Calculations on VSeO₅ (No. 62) (on the lattice of SnSeO5) with WC yield a largest local spin magnetic moment μ_spin of 1.065 μ_B.
Calculations on Cs₄RhPtF₁₂ (No. 164) with GGA-PBE yield a heat of formation of -2.2 eV atom⁻¹.
With GFN1-xTB (tight binding), we obtain for ordered Sn₀.₁Ge₀.₆Si₀.₃ (No. 8) (remark: doubtful: the gap is so narrow that the bands may be crossed or inverted) a calculated lowest direct band-gap energy E_dir of 0.498 eV.
Calculations on AlCl₃ (aluminum chloride) (No. 167) with r2SCANh yield a calculated VBM–CBM gap of 4.6 eV.
Calculations on RhCoAs (No. 62) (+1.2% uniaxial strain along [010]) with GGA-PBE yield a calculated VBM–CBM gap of 0.0 eV.
As measured, Cu2NiSn (Fm-3m) has a volume of 13.26 Å³/atom (diffraction). Calculations on Cu₂NiSn (No. 216) with MACE-MPA-0 (machine-learned potential) yield a V/N of 14 A^3/atom.
With PBE+D3(BJ), we obtain for Mo₃ReS₈ (No. 44) (-1% biaxial strain in the (010) plane) a density of states within about 0.4 eV of the Fermi energy of 0.233 states/eV per atom, an energy relative to the unstrained structure of 2.634 meV atom⁻¹ and an average of the two in-plane principal stresses (tension taken as positive) of -2.372 GPa.
Calculations on VNb2CN2 (P-3m1) with MACE-MPA-0 (machine-learned potential) (remark: without LO-TO splitting) yield a highest optical phonon frequency at Γ of 505 cm⁻¹.
Calculations on ThSbTe (P4/nmm) with r2SCAN meta-GGA yield a density of 8.802 g/cm³, a mean distance to the closest neighbouring atom of 3.241 angstrom, an a-axis lattice constant of 4.449 angstrom, a lattice constant c of 9.176 angstrom and a mean bond length between the Te site and its 5 nearest neighbours of 3.311 angstrom.
Calculations on ordered PbSnSe₀.₅S₀.₅Te (No. 6) (+0.5% biaxial strain in the (001) plane) with GGA-PBE yield a maximum distance from Pb to its first-shell neighbors of 3.435 angstrom and an out-of-plane strain ε_⊥ for the (001) orientation of -0.563 %.
With rev-vdW-DF2, we obtain for Rb2CdHfSe4 (P-6m2) (+1.5% biaxial strain in the (0001) plane) (remark: doubtful) a density of states within about 0.2 eV of the Fermi energy of 0.548 states/eV per atom.
With MACE-MPA-0 (machine-learned potential), we obtain for YTe (P-6m2) (+2.25% biaxial strain in the (0001) plane, other dimensions held) (remark: without LO-TO splitting) a highest optical phonon frequency at Γ of 125 cm⁻¹.
With PET-OMAD-S (machine-learned potential), we obtain for AuCuAl2 (P-3m1) a heat of formation of -0.2 eV atom⁻¹.
With PET-MAD-S 1.6 (machine-learned potential), we obtain for Cd3SeTe2 (P3m1) a heat of formation of -0.6 eV atom⁻¹.
With PBE+U, we obtain for CaCo₃Ir₄O₁₂ (No. 204) a calculated band gap on the k-point mesh, which may exceed the true gap (0 if below 0.1 eV) of 0.00 eV.
Calculations on In₂NiAg₂Cu₇ (No. 25) with MACE-MPA-0 (machine-learned potential) yield a heat of formation of 0.1 eV atom⁻¹.